DFT results

When CoRh (space group No. 221) is calculated with PBE (remark: doubtful), the mean density of states in a window of roughly ±0.2 eV centred on E_F is 1.398 states/eV per atom.
We ran SevenNet-l3i5 (machine-learned potential) on PdSe (space group P63mc) (remark: doubtful: it relaxed to a cell whose proportions differ from the given one's by over 8%) and found that its cell volume per atom is 23 Å^3/atom. In the lab, PdSe (P42/mbc) shows a volume of 19.50 Å³/atom (153 K, diffraction).
We ran PBE on LuLa3O6 (space group No. 6) and found that its directionally averaged hole effective mass (harmonic mean) is 2.140 m_0.
We ran revPBE on Cu2S (space group Pn-3m) and found that its polycrystalline shear modulus in the Voigt-Reuss-Hill approximation is 1.31 GPa, its aggregate Young's modulus Y (VRH) is 3.90 GPa, its elastic constant C11 is 57.24 GPa, its elastic constant C12 is 55.63 GPa and its elastic constant C44 is 1.82 GPa.
When AlGaAs2 (space group No. 156) is calculated with PBEsol, the computed bandgap energy is 0.8 eV.
We ran PBE on K2CO3 (space group No. 194) (-1.5% uniaxial strain parallel to [0001]) and found that its lowest ω_opt(Γ) (< 0 if imaginary) is 44.88 cm⁻¹, its direction-averaged optical dielectric constant is 2.272, its static refractive index n(0) averaged over directions is 1.507 and its refractive index difference n_e − n_o is -0.140. Experimentally, unstrained K2CO3 (monoclinic, P21/c) has a refractive index of 1.531 (at 589 nm).
When V2TaMoP4 (space group P-6m2) is calculated with PBE, the cell volume per atom is 14 Å^3/atom.
We ran SevenNet-0 (machine-learned potential) on Ga2AlAs3 (space group Cm) (Cm order with 50% unlike pairs) and found that its cell volume per atom is 24 Å^3/atom.
We ran PET-OMAD-S+D3(BJ) (machine-learned potential) on InScO3 (space group No. 161) (+0.75% isotropic strain within the (10-10) plane) and found that its cell volume per atom is 12 Å^3/atom.
We ran PBE on hexagonal MoP (shear strain of +1.12% between the [1-100] and [11-20] directions) and found that its average nearest-neighbor distance ⟨d_NN⟩ is 2.459 angstrom, its shortest P–neighbor distance in the first coordination shell is 2.459 angstrom and its longest P–X distance (X = first-shell neighbor) is 2.465 angstrom.
We ran PET-OMAD-S+D3(BJ) (machine-learned potential) on Al4In3NAs6 (space group No. 160) (remark: without LO-TO splitting) and found that its highest Γ-point phonon frequency is 526 cm⁻¹.
When Ni3IrGe2Si2 (space group No. 6) (+3% isotropic strain within the (100) plane) is calculated with PBE, the cell volume per atom is 14 Å^3/atom.
When HfSi2N4 (space group No. 6) is calculated with PET-MAD-S 1.6 (machine-learned potential), the cell volume per atom is 12 Å^3/atom.
When CaCN2 (space group No. 166) (shear strain of +3% between the [0001] and [1-100] directions) is calculated with LDA (remark: doubtful), the conduction-band effective mass is 0.58 m_0.
When SnO2 (space group No. 227) is calculated with HSEsol, the computed minimum direct energy gap is 3.383 eV. Measurements on SnO2 (rutile, P42/mnm) find a band gap of 3.8 eV (powder, UV-vis-NIR diffuse reflectance).
When BaAlSi (space group P-6m2) is calculated with r2SCAN, the lowest ω_opt(Γ) (< 0 if imaginary) is 118.0 cm⁻¹.